DFT results

crystal; symmetry; functional; shear modulus [GPa]; Young's modulus [GPa]; experiment
GdBi23Se30S6; Cm; r2SCAN+rVV10; 16; 41; -
Y8C3; #166; r2SCAN+D4; 23; 61; -
Ti4VN5; #12; DFT-PBEsol; 197; 485; -
Sc2TeI4; #12; r2SCAN+rVV10; 10; 26; -
ScAg2Al5; #51; DFT-r2SCAN; 55; 140; -
AlAs; #61; r2SCAN+rVV10; 32; 84; AlAs (F-43m): shear modulus = 44 GPa, Young's modulus = 116 GPa
K2InAlSe4; I-42m; r2SCAN+rVV10; 18; 45; -
KSc3Hf2N6; P-3m1; DFT-r2SCAN; 113; 277; -
KHC2O; P-1; r2SCAN+rVV10; 22; 56; -
low-temperature LaIr2Si2; -; DFT-r2SCAN; 108; 264; -
Al2GeTe2; #156; r2SCAN+rVV10; 18; 46; -
Na3AlTe3; #62; r2SCAN+rVV10; 13; 33; -
Ti13Ir8Sn3O3; #166; DFT-r2SCAN; 74; 198; -
KNb2O5; Pnma; DFT-r2SCAN; 30; 78; -
ScPd2Cd; #225; DFT-r2SCAN; 25; 71; -
Mg3Si2Te6; #163; DFT-r2SCAN; 21; 53; -
Cs4Ba4Ni11Cu5SiAs15; P1; DFT-r2SCAN; 24; 62; -
Ga2Al7As9; P63cm; r2SCAN+rVV10; 45; 112; -
ordered Sn0.25Ge0.75Te; #160; r2SCAN+rVV10; 24; 59; Sn0.25Ge0.75Te (alloy, R3m): shear modulus = 16.5 GPa (resonant ultrasound spectroscopy at room temperature), Young's modulus = 42.9 GPa (resonant ultrasound spectroscopy at room temperature)
CuAlSiTe4; #82; r2SCAN+rVV10; 25; 63; -
BaRuGe; #129; r2SCAN+rVV10; 21; 52; -
Rh2Mo3O12; #60; r2SCAN+U; 31; 74; -
LaCu3Ti4O12; #204; DFT-r2SCAN; 114; 292; -
Th2HfSnC2; #194; DFT-PBEsol; 58; 148; -